Calculated properties

Formula  Space group  Case  Functional  Remark  Result  measured
LN-type ZnSnO3  -  -  r2SCAN  doubtful: two programs disagree under PBEsol  lattice parameter c 14.02 angstrom  a = 5.262, c = 14.003 Å (powder)
cubic PdAgZnIn  F-43m  -  PET-OMAD-S (machine-learned potential)  -  wavenumber of the lowest-lying optical phonon at the Brillouin zone centre (negative if imaginary) 101.3 cm⁻¹  -
tetragonal YAu2Ge2  I4/mmm  3 GPa  HSEsol  -  computed energy band gap 0.00 eV  -
Ca2NBr  R3m  -  r2SCAN  -  average electron effective mass 0.89 m_e  -
Ca2InPN4  Pmn21  -  HSE06  -  average electron effective mass 0.29 m_e  -
cubic YTaAl4  F-43m  -  PET-MAD-S 1.6 (machine-learned potential)  -  bulk modulus 108 GPa  -
tetragonal LuInOSe2  P4/nmm  constrained to the LaInOSe2 lattice  PBEsol+SOC  -  computed energy band gap 0.51 eV  -
tetragonal ordered TaVW0.5Mo0.5  P4mm  -  HISS  -  computed energy band gap 0.00 eV  -
orthorhombic CaSn2Pb2S5  Imm2  -  PET-MAD-S 1.6 (machine-learned potential)  -  maximum zone-centre vibrational frequency of the computational cell 251.3 cm⁻¹  -
Zn2SnSe2S2  C2  -  M06-SX  -  mixing energy relative to Zn2SnSe4 and Zn2SnS4 in the I-42m structure 4.764 meV per atom  -
tetragonal TaFeIr2  I-4m2  -  WC  not the ground state  total magnetic moment per atom 0.55 Bohr magnetons per atom  -
tetragonal YFe2Ga2C  P4/mmm  ε_biax = +3% in the (001) plane, all other strains zero  PET-OMat-S (machine-learned potential)  -  strain energy per atom 25.95 meV per atom; mean in-plane stress (negative in compression) 8.975 GPa  -
W2GeC  P63/mmc  on the lattice of Nb2GeC  PET-OMat-S (machine-learned potential)  without LO-TO splitting  top zone-centre optical mode 529 cm⁻¹  -
In2TiF6  C2/m  +1.5% shear strain between [001] and [010]  HSE06  -  computed energy band gap 2.18 eV  -
orthorhombic SrTiSi2O7  Cmcm  uniaxial strain ε = +1.5% along [001]  r2SCAN  -  wavenumber of the lowest-lying optical phonon at the Brillouin zone centre (negative if imaginary) 73.78 cm⁻¹; direction-averaged optical dielectric constant 3.080; n_avg (long-wavelength limit, mean over directions) 1.755  -
monoclinic PdAlTe4  C2/m  ε_biax = -1.6% in the (001) plane  PET-OMAD-S (machine-learned potential)  -  strain energy per atom 4.414 meV per atom; mean in-plane stress (negative in compression) -1.777 GPa  -